With PBE0@PBE, we obtain for the (11-20) surface of BaAg2S2 (P-3m1) (6.5 Å film) a calculated band gap of 2.91 eV.
Calculations on orthorhombic FeMo2(0 0 1) (Fmmm, No. 69) (12.9 Å film) with PW91 yield a net moment of 0.76 μB/atom.
Calculations on CaAl2Si2-type As2BaCd2(10-11) (P-3m1, No. 164) (10.6 Å film) with PBE yield a surface energy of 0.31 J/m2.
Calculations on Mn substituting for Ru (site 3 of 4) in Ru4Ir (P-3m1) (4.17% Mn) with PBE yield a lattice constant a of 2.723 Å, a lattice constant c of 21.55 Å, a mean distance from the doped site to its 12 nearest neighbours of 2.664 Å and a change in volume per atom of -0.582 %.
Calculations on the (100) surface of Ga3PSb2 (Imm2) (8.3 Å film) with PBEsol yield an electron affinity of 4.05 eV.
Calculations on TaPt3SSe7 (P3m1) with r2SCAN+rVV10 yield a density of states within about 0.4 eV of the Fermi level of 0.288 states/eV per atom.
Calculations on a (10-10) film of TaW2 (about 8 Å thick ({211} on the underlying cubic axes), with Re for the outermost W) with vdW-DF-cx yield a work function of 4.82 eV.
Calculations on a (110) film of InSb (about 9 Å thick) with PBEsol yield a lattice constant a of 4.594 Å, a lattice constant b of 6.496 Å, a mean distance to the nearest neighbour of 2.809 Å and a height between the outermost atoms of 7.580 Å.
With PBE, we obtain for a (010) film of iron diantimonide (FeSb2) (about 13 Å thick, with Sn for the outermost Sb) a net moment of 0.25 μB/atom.
Calculations on V_N (q = 0) in tetragonal ordered Sc0.5In0.5Co3N (P4/mmm, No. 123) (40-atom cell, from the pure elements) with SevenNet-0 (machine-learned potential) yield a defect formation energy of 1.34 eV.
With LDA, we obtain for Hg_Se (q = 0) in tiemannite (mercury selenide) (32-atom cell) a calculated gap between filled and empty levels of 0.000 eV.
Calculations on SnSiGe2O8 (Pmmm) with PBEsol yield a mean distance from Ge to its 6 nearest neighbours of 1.910 Å.
With PBE, we obtain for the (010) surface of In3AlP4 (Cm) (6.2 Å film) an electron affinity of 4.63 eV.
With PBE+D3(BJ), we obtain for V_Bi (q = 0) (next to 2 Se and 4 Te) in triclinic BiSbSeTe2 (P1, No. 1) (30-atom cell, from the pure elements) (remark: doubtful) a defect formation energy of 2.22 eV.
Calculations on cubic Ba2O6TaZr (Fm-3m, No. 225) with r2SCAN yield a volume of 14.3 Å³/atom.
Calculations on zinc-blende tin carbide(1 1 0) (F-43m, No. 216) (3.6 Å film, hydrogen-capped) with PBEsol yield an electron affinity of 2.05 eV.
Calculations on monoclinic ordered In0.75Al0.125Ga0.125N (Cm, No. 8) with PBEsol yield a volume of 14.2 Å³/atom.
With HSE06, we obtain for V_Pt (q = 0) in a sheet of platinum disulfide (PtS2) (36-atom cell) a calculated widest gap near the Fermi level of 1.076 eV, a calculated gap between filled and empty levels of 0.471 eV, a net spin moment of the cell of 4 μB and a largest spin moment on one atom of 0.377 μB.
With PBE, we obtain for V_Ge (q = 0) (site 8 of 9) in trigonal ordered Sn0.0625Ge0.5625Si0.375 (P3m1, No. 156) (48-atom cell) a mean outward shift of the defect site's first shell of neighbours of -0.423 Å and a largest shift of a host atom of 0.669 Å.
Calculations on P_C (site 4 of 6) in trigonal C6NbSi5 (P3m1, No. 156) (1 in 24) with MACE-MPA-0 (machine-learned potential) yield a substitution energy of 2.00 eV.
With LDA, we obtain for Ga_Si (site 3 of 9) in monoclinic ordered Ge0.5Si4.5C (Pm, No. 6) (1 in 18) a density of states within about 0.4 eV of the Fermi level of 0.096 states/eV per atom.
With PBE, we obtain for trigonal ordered In0.25Ga0.25Al0.5P(11-20) (P3m1, No. 156) (7.8 Å film) an electron affinity of 3.64 eV.
Calculations on TiAl3-type Ga3Ta(1 0 0) (7.7 Å film) with PBE yield a density of states within about 0.2 eV of the Fermi level of 0.492 states/eV per atom.
Calculations on a neutral Mo-on-Se antisite (site 2 of 4) in TaMo3S4Se4 (P3m1) (36-atom cell) with rev-vdW-DF2 yield a density of states within about 0.4 eV of the Fermi level of 0.319 states/eV per atom.
Calculations on a sheet of Pt3SSe4Te with PBEsol (remark: doubtful) yield an ionization energy of 5.67 eV.
Calculations on the (110) surface of SnS2 (I-42d) (10.2 Å film) with PBE yield an ionization energy of 6.48 eV. Experiment gives SnS2 (P-3m1) an ionisation energy of 6.44 eV (single crystal, 300 K, slight surface contamination, possible band bending, XPS).
Calculations on monoclinic Ge2O12SiSn3 (P2, No. 3) with rigid-ion Morse (force field) (remark: doubtful: it relaxed to a cell whose proportions differ from the given one's by over 8%) yield a bulk modulus of 12 GPa.
Calculations on vacancy-ordered double perovskite rubidium hexachlorostannate with PBE yield a volume of 31.5 Å³/atom. Experiment gives it a volume of 28.94 Å³/atom (diffraction).
With r2SCAN, we obtain for the (1 1 0) face of orthorhombic lead metastannate (PbSnO3) (Cmcm, No. 63) (9.3 Å film) a surface energy of 0.90 J/m2.
With PBEsol, we obtain for rhombohedral ordered ZnS0.6Se0.4(11-20) (R3m, No. 160) (3.9 Å film) an electron affinity of 3.20 eV.
With r2SCAN+rVV10, we obtain for a sheet of 1T-hafnium disulfide (2 layers) an electron affinity of 5.19 eV.
With PBE, we obtain for tetragonal Rh2TiZn (P4/mmm, No. 123) a density of states within about 0.4 eV of the Fermi level of 0.198 states/eV per atom.